Simulation summary

With DD-RSH-CAM with spin-orbit coupling, we obtain for Sn2(BO3)Cl (P321) a theoretical band-gap energy of 4.4 eV.
Calculations on NaYTe2 (R-3m) with r2SCAN meta-GGA yield a theoretical band-gap energy of 1.6 eV.
Calculations on rhombohedral NaAcS2 (R-3m) with r2SCAN meta-GGA yield a theoretical band-gap energy of 3.2 eV.
With HSE06 hybrid DFT, we obtain for cation-ordered rock salt Li3NbO4 a theoretical band-gap energy of 5.7 eV.
With HSE06 hybrid DFT, we obtain for orthorhombic Hg(NH2)Br (Pmma) a theoretical band-gap energy of 3.3 eV.
With HSE06 hybrid DFT, we obtain for monoclinic Na2Lu2B2TeO10 (P21/c) a theoretical band-gap energy of 5.0 eV.
With HSE06 hybrid DFT, we obtain for rhombohedral LiHF2 (R-3m) a theoretical band-gap energy of 10.7 eV.
Calculations on tetragonal KTlS2 (I-42d) with HSE06 hybrid DFT yield a theoretical band-gap energy of 1.9 eV.
Calculations on tetragonal Li7Sc7Al6 (P4/mmm) with DFT (PBEsol) yield a theoretical band-gap energy of 0.0 eV.
With HSE06 hybrid DFT, we obtain for monoclinic MgGeSiO5 (C2/c) a theoretical band-gap energy of 5.7 eV.
Calculations on orthorhombic Li3AuS2 (Ibam) with r2SCAN+D4 yield a theoretical band-gap energy of 2.3 eV.
Calculations on monoclinic Sc2Ta4O2Se11 (C2/m) with HSE06 hybrid DFT yield a theoretical band-gap energy of 0.2 eV.
With r2SCAN meta-GGA, we obtain for TaH2 (R3m) a theoretical band-gap energy of 0.0 eV.
Calculations on monoclinic Li2GaAlO4 (Pc) with HSE06 hybrid DFT yield a theoretical band-gap energy of 6.1 eV.
Calculations on LiTlCdO3 (C2/m) with HSE06 hybrid DFT yield a theoretical band-gap energy of 1.4 eV.
With r2SCAN meta-GGA, we obtain for orthorhombic SrNi2P4 (Fddd) a theoretical band-gap energy of 0.0 eV.
With r2SCAN+U, we obtain for monoclinic Li5MgOF5 (C2/m) (no spin) a theoretical band-gap energy of 6.9 eV.
With HSE06 hybrid DFT, we obtain for Li2PbO2 (Fdd2) a theoretical band-gap energy of 3.1 eV.
With GW (G0W0 from r2SCAN), we obtain for rhombohedral Ge3As2Te6 (R-3m) a theoretical band-gap energy of 0.3 eV.
Calculations on monoclinic Cs2Zn10P3I13 (Cm) with HSE06 hybrid DFT yield a theoretical band-gap energy of 3.2 eV.
With r2SCAN meta-GGA, we obtain for rhombohedral HfS2 (R-3m) a theoretical band-gap energy of 1.5 eV. Experimentally, HfS2 (P-3m1) has a band gap of 2.06 eV (an indirect gap, at 20 K, by optical transmittance and thermoreflectance, on a single crystal).
Calculations on trigonal Sr(OH)2 (P-3m1) with HSE06 hybrid DFT yield a theoretical band-gap energy of 5.6 eV.
Calculations on Cs3SbTe3 (R3m) with HSE06 hybrid DFT yield a theoretical band-gap energy of 1.9 eV.
Calculations on Sc4ZrRe2C7 (Cmmm) with r2SCAN+rVV10 yield a theoretical band-gap energy of 0.0 eV.
Calculations on monoclinic BeV2O6 (C2) with r2SCAN+rVV10 yield a theoretical band-gap energy of 2.8 eV.
With HSE06 hybrid DFT, we obtain for tetragonal Bi2NbO4(AsO4) (I-4) a theoretical band-gap energy of 4.5 eV.
Calculations on tetragonal ScCoAl5 (P4/mmm) with DFT (PBEsol) yield a theoretical band-gap energy of 0.0 eV.
With HSE06 hybrid DFT, we obtain for orthorhombic LiAu2PS4 (I222) a theoretical band-gap energy of 1.3 eV.
With HSE06 hybrid DFT, we obtain for orthorhombic YBi3O6 (Pmn21) a theoretical band-gap energy of 3.2 eV.
Calculations on LiPSe3 (C2/m) with HSE06 hybrid DFT yield a theoretical band-gap energy of 1.9 eV.
With r2SCAN meta-GGA, we obtain for orthorhombic CaPdCu2Be2 (Cmmm) a theoretical band-gap energy of 0.0 eV.
With HSE06 hybrid DFT, we obtain for KH2ClF6 (P-1) a theoretical band-gap energy of 5.6 eV.